{"compound": "TiWO5", "space_group": "Pmc2_1", "system": "(001)-plane biaxial strain: +1%", "method": "DFT-PBE", "remark": "doubtful", "harmonic mean of the directional hole effective masses [mₑ]": 4.006}
{"compound": "3R-MoS2", "space_group": "R3m", "system": "+3.6% uniaxial strain along [11-20]", "method": "DFT (LDA)", "energy relative to the unstrained structure [meV per atom]": 13.71, "longitudinal stress in uniaxial tension (+) or compression (−) [GPa]": 6.964}
{"compound": "RuOCl2", "system": "sheet, ε_biax = +2% in plane", "method": "DFT-PBE", "remark": "without LO-TO splitting", "ω_max(Γ) [cm⁻¹]": 662}
{"compound": "Sr2TiPbO6", "space_group": "P4/mmm", "method": "DFT-PBE", "remark": "without LO-TO splitting", "ω_max(Γ) [cm⁻¹]": 729}
{"compound": "MnC2O6", "space_group": "P21/c", "system": "spins ferromagnetic", "method": "DFT (LDA)", "calculated energy gap [eV]": 1.26}
{"compound": "MgZn2O3", "space_group": "Imm2", "system": "+1.6% biaxial strain in the (001) plane, other dimensions held", "method": "DFT-PBEsol", "average nearest-neighbor distance [Å]": 1.989, "minimum first-shell distance around Mg [Å]": 1.984, "longest Mg–X distance (X = first-shell neighbor) [Å]": 1.994}
{"compound": "NaYAsBr", "space_group": "P4/mmm", "system": "(001)-plane biaxial strain: -3%, cell clamped out of plane", "method": "DFT-PBEsol", "lowest Γ-point phonon frequency excluding acoustic modes (imaginary reported as negative) [cm⁻¹]": 63.71}
{"compound": "CaAl2HfO6", "space_group": "P4/mmm", "system": "6 GPa", "method": "PET-OMAD-S (machine-learned potential)", "remark": "without LO-TO splitting", "ω_max(Γ) [cm⁻¹]": 874}
{"compound": "AgCu2In", "space_group": "F-43m", "method": "DFT-r2SCAN", "crystal density [g/cm^3]": 9.374, "average nearest-neighbor distance [Å]": 2.720, "cell length a [Å]": 6.281, "mean distance between the indium site and the 8 closest atoms [Å]": 2.720}
{"compound": "In2PAs", "space_group": "Cm", "method": "GFN1-xTB (tight binding)", "atomic volume [Å^3/atom]": 27.2}
{"compound": "ZrNb2C3", "space_group": "P-3m1", "method": "DFT-r2SCAN", "remark": "doubtful: it includes the strain energy of another functional's geometry", "formation energy [eV/atom]": -0.84}
{"compound": "CuCrO2", "space_group": "R-3m", "method": "DFT-r2SCAN", "remark": "not the ground state", "crystal density [g/cm^3]": 5.576, "average nearest-neighbor distance [Å]": 1.880, "cell length a [Å]": 2.986, "length of lattice vector c [Å]": 17.06, "mean distance between the copper site and the 2 closest atoms [Å]": 1.842, "experiment": "a = 2.973, c = 17.086 Å (delafossite 3R, ceramic, 300 K, hexagonal setting, powder XRD)"}